Simulation summary

crystal; symmetry; case; experiment; functional; remark; result
ZrTiPd2Sn2; P-4m2; at 6 GPa; -; PET-MAD-S 1.6 (machine-learned potential); without LO-TO splitting; maximum zone-center phonon frequency (no LO-TO splitting) 244 1/cm
Si3N4; I-43d; on the lattice of Ge3N4; unstrained Si3N4 (β, P63/m): bulk modulus = 220 GPa (ceramic, isotropic polycrystal); PET-OMat-S+D3(BJ) (machine-learned potential); -; compression modulus 117 GPa
PtNiSi; F-43m; -; -; PBEsol; -; cell volume per atom 14.2 Å³/atom
B2NP; R3m; -; -; PBEsol; doubtful: it includes the strain energy of another functional's geometry; formation energy -0.46 eV/atom
B3 HfN; -; +2% biaxial strain in the (110) plane; -; LAK; -; "mean density of states in a window of roughly ±0.2 eV centred on EF 0.298 states/eV per atom; mean Fermi velocity ⟨vF⟩ 7.886 10⁵ m/s"
R8 Si; -; +2% biaxial strain in the (0001) plane; -; PBEsol; -; lowest optical phonon frequency at Γ (imaginary shown as negative) 126.9 1/cm
GaF3; R-3c; -; -; PBE; -; low-frequency dielectric constant 6.8
Co5Mo3; R32; -; -; AM05; doubtful; mean density of states in a window of roughly ±0.2 eV centred on EF 1.275 states/eV per atom
Sr3HfTi2O9; P4/mmm; -; -; SevenNet-0 (machine-learned potential); -; lowest optical phonon frequency at Γ (imaginary shown as negative) -195.5 1/cm
MoZr2C2N; P3m1; -; -; PBEsol; -; "mean density of states in a window of roughly ±0.2 eV centred on EF 0.367 states/eV per atom; directionally averaged bare plasma frequency 3.419 eV; Drude ħω_p (ab-plane component) 3.621 eV; Drude plasma frequency for light polarized along c 2.974 eV; direction-averaged ρλ 16.64 10⁻¹⁶ Ω m²; basal-plane ρλ 14.32 10⁻¹⁶ Ω m²"
ordered Ga0.25Al0.75N; Cm; -; Ga0.25Al0.75N (alloy, wurtzite, P63mc): band gap = 5.25 eV (film, 300 K, deep-UV photoluminescence); LDA; -; theoretical lowest direct band-gap energy E_dir 3.494 eV
hcp Co; -; -; saturation moment per atom = 1.7 μB (0 K); revPBE; -; magnetization M 1.65 μB/atom
Mn2InSb; P-6m2; -; -; SevenNet-l3i5 (machine-learned potential); without LO-TO splitting; maximum zone-center phonon frequency (no LO-TO splitting) 237 1/cm
ScCu2GaO4; P312; +1.5% biaxial strain in the (0001) plane; -; PBEsol; -; "directionally averaged hole effective mass (harmonic mean) 2.792 m_e; strain energy 3.498 meV/atom; average in-plane stress (tensile positive) 3.378 GPa"
WAlCrN3; R32; -; -; SevenNet-l3i5 (machine-learned potential); -; cell volume per atom 9.3 Å³/atom
TaPtS4; P2/m; at 1.5 GPa; -; PBE+D3(BJ); -; theoretical E_gap 0.00 eV